B3AsSb2 (P3m1) | DFT-PBEsol | elastic constant C33: 300.6 GPa | elastic constant C44: 79.81 GPa | Poisson's ratio (Hill average): 0.168 | Vickers hardness (empirical estimate): 14.69 GPa | longitudinal speed of sound in a polycrystal: 6.412 km/s | transverse speed of sound in a polycrystal: 4.049 km/s
InAlSb2 (P3m1) | DFT-PBE | elastic constant C33: 88.65 GPa | elastic constant C44: 19.18 GPa | Poisson's ratio (Hill average): 0.263 | Vickers hardness (empirical estimate): 3.531 GPa | longitudinal speed of sound in a polycrystal: 3.901 km/s | transverse speed of sound in a polycrystal: 2.214 km/s
2H-WS2 (P63/mmc) | GFN1-xTB (tight binding) (remark: doubtful: it relaxed to a cell whose proportions differ from the given one's by over 8%) | elastic constant C33: 81.89 GPa | elastic constant C44: 12.42 GPa | Poisson's ratio (Hill average): 0.256
ZnCdSe2 (P3m1) | DFT (r2SCAN) | elastic constant C33: 108.7 GPa | elastic constant C44: 17.23 GPa | Poisson's ratio (Hill average): 0.340 | longitudinal speed of sound in a polycrystal: 3.921 km/s | transverse speed of sound in a polycrystal: 1.933 km/s | elastic Debye temperature: 219.2 K
rhombohedral germanium selenide (R3m) | RPBE (remark: doubtful: it relaxed to a cell whose proportions differ from the given one's by over 8%) | elastic constant C33: 16.90 GPa | elastic constant C44: 18.51 GPa | Poisson's ratio (Hill average): 0.214 | longitudinal speed of sound in a polycrystal: 3.061 km/s | transverse speed of sound in a polycrystal: 1.845 km/s | elastic Debye temperature: 207.4 K
ZrO2 (P42/nmc) | WC | elastic constant C33: 337.5 GPa | elastic constant C44: 48.76 GPa | Poisson's ratio (Hill average): 0.310; vs experimental value: Poisson's ratio 0.31 (tetragonal, TZP ceramic)
HfSSe (P3m1) | DFT (LDA) | elastic constant C33: 45.50 GPa | elastic constant C44: 13.11 GPa
wurtzite ZnSe (P63mc) | DFT-PBE | elastic constant C33: 111.7 GPa | elastic constant C44: 22.61 GPa | Poisson's ratio (Hill average): 0.296 | longitudinal speed of sound in a polycrystal: 4.275 km/s | transverse speed of sound in a polycrystal: 2.303 km/s | elastic Debye temperature: 266.6 K; vs experimental value: ZnSe (F-43m): Poisson's ratio 0.29, longitudinal speed of sound 4.27 km/s (298 K), transverse speed of sound 2.46 km/s, Debye temperature 270 K (calorimetric, T to 0 limit, from fit to heat capacity data)
trigonal Te (P3121) | DFT-PBE | elastic constant C33: 63.09 GPa | elastic constant C44: 28.97 GPa | Poisson's ratio (Hill average): 0.214 | longitudinal speed of sound in a polycrystal: 2.581 km/s | transverse speed of sound in a polycrystal: 1.557 km/s | elastic Debye temperature: 156.6 K; vs experimental value: C33 70.8 GPa (trigonal, single crystal, 298 K), C44 31 GPa, Poisson's ratio 0.33 (hexagonal), longitudinal speed of sound 2610 m/s, or 2.61 km/s (hexagonal, 293 K), transverse speed of sound 1.41 km/s (polycrystal, 98% dense, ultrasonic pulse-echo), Debye temperature 153 K (low-temperature value)
Ba3SSe2 (P-6m2) | PBE+D3 | elastic constant C33: 81.75 GPa | elastic constant C44: 26.16 GPa
CrWO6 (P4/mmm) | DFT-PBEsol | elastic constant C33: 588.2 GPa | elastic constant C44: 67.04 GPa | Poisson's ratio (Hill average): 0.283 | longitudinal speed of sound in a polycrystal: 8.553 km/s | transverse speed of sound in a polycrystal: 4.703 km/s | elastic Debye temperature: 668.4 K
Al2AsBi (P-4m2), on the lattice of Al2AsSb | DFT-PBE | elastic constant C33: 88.85 GPa | elastic constant C44: 37.95 GPa | Poisson's ratio (Hill average): 0.292 | longitudinal speed of sound in a polycrystal: 4.414 km/s | transverse speed of sound in a polycrystal: 2.392 km/s | elastic Debye temperature: 265.9 K
2H-silicon carbide, started as wurtzite | DFT-PBE | elastic constant C33: 532.6 GPa | elastic constant C44: 151.4 GPa | energy relative to the P63mc structure: 3.49 meV/atom | Poisson's ratio (Hill average): 0.165 | Vickers hardness (empirical estimate): 27.89 GPa | longitudinal speed of sound in a polycrystal: 12.04 km/s; vs experimental value: SiC (phase not stated): Vickers hardness 2600 kgf/mm², longitudinal speed of sound 11.7 km/s (ceramic, armour-grade tile, density 3.155 g/cm3, ultrasonic); SiC (α, P63mc): Poisson's ratio 0.14 (ceramic, sintered)
Sr3MgO4 (P4/mmm) | DFT (r2SCAN) | elastic constant C33: 185.6 GPa | elastic constant C44: 57.98 GPa | Poisson's ratio (Hill average): 0.235 | longitudinal speed of sound in a polycrystal: 6.176 km/s | transverse speed of sound in a polycrystal: 3.636 km/s | elastic Debye temperature: 479.9 K
wurtzite MgS (P63mc) | DFT-PBE | elastic constant C33: 77.05 GPa | elastic constant C44: 20.10 GPa
SnSi4Ge5 (I-4m2) | GFN1-xTB (tight binding) | elastic constant C33: 105.7 GPa | elastic constant C44: 39.16 GPa | Poisson's ratio (Hill average): 0.301 | Vickers hardness (empirical estimate): 5.114 GPa | longitudinal speed of sound in a polycrystal: 5.380 km/s | transverse speed of sound in a polycrystal: 2.869 km/s